Simulation summary

We ran r²SCAN+rVV10 on C14H17IO3 (P-1, no. 2) and found that its volume is 9.7 Å^3/atom.
We ran r²SCAN+rVV10 on Ag2TeSe2 (C2/m, no. 12) and found that its volume is 24.0 Å^3/atom.
As measured, CsNH2SO3 (P21/c) has a volume of 14.83 Å³/atom (298 K, diffraction). When CsNH2SO3 (P21/c, no. 14) is calculated with DFT (r2SCAN), the volume is 14.8 Å^3/atom.
When La4Bi3As (Cmmm) is calculated with r²SCAN+rVV10, the volume is 34.6 Å^3/atom.
When Rb2K3InI6 (C2/m, no. 12) is calculated with r²SCAN+rVV10, the volume is 44.6 Å^3/atom.
We ran DFT (r2SCAN) on NiRhPd (Cm, no. 8) and found that its volume is 13.3 Å^3/atom.
When Sc3PbC (Pm-3m, no. 221) is calculated with DFT (r2SCAN), the volume is 18.8 Å^3/atom.
We ran DFT (r2SCAN) on Ba3LaIrO6 (R-3c, no. 167) and found that its volume is 16.8 Å^3/atom.
When CaBiCoO5 (P21/c, no. 14) is calculated with r²SCAN+U, the volume is 15.2 Å^3/atom.
We ran DFT (r2SCAN) on LaTc3O12 (R3c, no. 161) and found that its volume is 19.6 Å^3/atom.
We ran DFT (r2SCAN) on Sc8Zn2In (C2/m, no. 12) and found that its volume is 22.0 Å^3/atom.
When CaPdAs2 (Cmcm, no. 63) is calculated with DFT (r2SCAN), the volume is 20.9 Å^3/atom.